With GGA-PBE, we obtain for RbNiP3O9 (R3) (on the lattice of KNiP3O9) a net magnetization of 0.14 μB per atom.
Calculations on MnIr5In2B2 (P4/mbm) with GGA-PBE yield a net magnetization of 0.00 μB per atom.
With GGA-PBEsol, we obtain for Sr2RuSnO6 (I4/m) (+4.5% uniaxial strain along [110]) a net magnetization of 0.20 μB per atom.
Calculations on V6O13 (C2/m) (-1.5% biaxial strain in the (001) plane) with HSE03 yield a net magnetization of 0.21 μB per atom.
Calculations on orthorhombic Ga2In2MnLu (Cmcm) with GGA-PBE yield a net magnetization of 0.52 μB per atom.
With r²SCAN, we obtain for cubic Co (Fd-3m) (remark: doubtful) a net magnetization of 1.79 μB per atom. In experiments on Co (P63/mmc), the saturation moment per atom is 1.72 μB (bulk).
Calculations on MnFeNi6 (P4/mmm) (+2.4% biaxial strain in the (110) plane) with GGA-PBE yield a net magnetization of 1.27 μB per atom.
Calculations on Hf2Ni2Sn (P42/mnm) with GGA-PBE yield a net magnetization of 0.00 μB per atom.
Calculations on trigonal VNaS2 (P-3m1) with GGA-PBEsol yield a net magnetization of 0.50 μB per atom.
Calculations on hexagonal FeNi (P-6m2) with GGA-PBE yield a net magnetization of 1.53 μB per atom. Measurements on Fe0.5Ni0.5 (alloy, Fm-3m) find a saturation moment per atom of 1.69 μB (experimental value quoted from Swartzendruber et al.).
With GGA-PBEsol, we obtain for tetragonal CuNdLaO4 (I4mm) a net magnetization of 0.38 μB per atom.
Calculations on monoclinic Cr2FeS2Se2 (C2/m) with revPBE yield a net magnetization of 0.29 μB per atom.